DFT results

| Crystal | Space group | System | Theory | Volume [Å³/atom] | observed |
|---|---|---|---|---|---|
| C12H12N2Te2 | P-1 | at 2 GPa | DFT-LDA | 9 | C12H12N2Te2 (P-1) at ambient pressure: volume 11.63 Å³/atom (93 K, diffraction) |
| Hf2Cu2PbSiAs2 | P-4m2 | - | AM05 | 17 | - |